Calculated properties

Calculations on ordered Hg0.5Zn0.5S (No. 156) with DFT-PBE yield a K0 of 57 GPa.
With EAM (force field), we obtain for Pt2AgNi (No. 166) a K0 of 189 GPa.
With DFT-PBE, we obtain for ZrCu2Al (Fm-3m) (on the lattice of ZrCu2Cd) a K0 of 92 GPa.
Calculations on HgKCl3 (No. 221) with DFT-PBEsol yield a K0 of 34 GPa.
With SevenNet-0 (machine-learned potential), we obtain for BiCuTe2 (No. 166) a K0 of 56 GPa.
Calculations on ScMg4Ca (No. 216) with MACE-MPA-0 (machine-learned potential) yield a K0 of 36 GPa.
With DFT-PBE, we obtain for GaAlAs2 (P3m1) a K0 of 65 GPa.
With DFT-PBE, we obtain for Li3As (lithium arsenide) (No. 194) a K0 of 35 GPa.
With Stillinger-Weber (force field), we obtain for CdHg3Se2Te2 (Pm) a K0 of 47 GPa.
Calculations on In6NP5 (No. 21) with GFN1-xTB (tight binding) yield a K0 of 67 GPa.
In the lab, InN (rock-salt, Fm-3m) shows a bulk modulus of 163 GPa (high-pressure phase, zero-pressure value, energy-dispersive XRD). With DFT (LDA), we obtain for rocksalt indium nitride (No. 225) (lattice parameters set to ScN values) a K0 of 340 GPa.
In experiments on InP (F-43m), the bulk modulus is 71 GPa (from measured elastic constants). With PET-MAD-S 1.6+D3(BJ) (machine-learned potential), we obtain for InP (R-3m) a K0 of 63 GPa.
With PET-OMat-S (machine-learned potential), we obtain for GaB3PSb2As (No. 6) a K0 of 92 GPa.
With DFT-PBEsol, we obtain for WAs2 (tungsten diarsenide) (No. 194) a K0 of 115 GPa.
In the lab, PbTiO3 (P4mm) shows a bulk modulus of 81.56 GPa. With DFT-PBEsol, we obtain for cubic perovskite lead titanate (starting symmetry: Pmmm) a K0 of 190 GPa.
Calculations on Al3LuO6 (No. 146) with MACE-MPA-0 (machine-learned potential) yield a K0 of 192 GPa.
Calculations on TiWO4 (No. 65) with DFT-PBE yield a K0 of 234 GPa.
Experimentally, HfGeO4 (I41/a) has a bulk modulus of 242 GPa (high-pressure angle-dispersive powder X-ray diffraction). Calculations on HfGeO4 (hafnium germanate) (No. 65) with DFT-PBE yield a K0 of 195 GPa.
With DFT (LDA), we obtain for 2H-Si0.5Ge0.5 a K0 of 86 GPa.
With DFT-r2SCAN, we obtain for PdAl (Pm-3m) (on the lattice of PdIn) a K0 of 51 GPa.
With PET-MAD-S 1.6+D3(BJ) (machine-learned potential), we obtain for AlInPAs (No. 156) a K0 of 68 GPa.
With DFT-PBEsol, we obtain for Cu2InAlO4 (P-3m1) a K0 of 153 GPa.
Calculations on Nb2TaC3 (No. 15) with PET-OMat-S (machine-learned potential) yield a K0 of 295 GPa.
With SevenNet-0 (machine-learned potential), we obtain for Nb3Sr2BaO9 (No. 123) a K0 of 170 GPa.
Measurements on La2O3 (P-3m1) find a bulk modulus of 102 GPa (powder, high-pressure X-ray diffraction). With DFT-r2SCAN, we obtain for La2O3 (lanthanum oxide) (No. 115) a K0 of 96 GPa.
Calculations on CoIn2Li3O6 (No. 12) with PET-OMAD-S (machine-learned potential) yield a K0 of 107 GPa.
Calculations on Pd3Ni (No. 221) with DFT (LDA) yield a K0 of 231 GPa.
Calculations on VHfBa2O6 (No. 123) with SevenNet-l3i5 (machine-learned potential) yield a K0 of 152 GPa.
Calculations on Nb3CN2 (No. 71) with PET-OMat-S (machine-learned potential) yield a K0 of 277 GPa.
Calculations on AlGaIn2S6 (No. 187) with SevenNet-0+D3(BJ) (machine-learned potential) yield a K0 of 77 GPa.
Calculations on Tl2As2HfS6 (P-3) with PET-MAD-S 1.6 (machine-learned potential) yield a K0 of 31 GPa.
Experimentally, AlAs (zincblende, F-43m) has a bulk modulus of 77 GPa. With DFT-PBE, we obtain for NaCl-type aluminum arsenide a K0 of 82 GPa.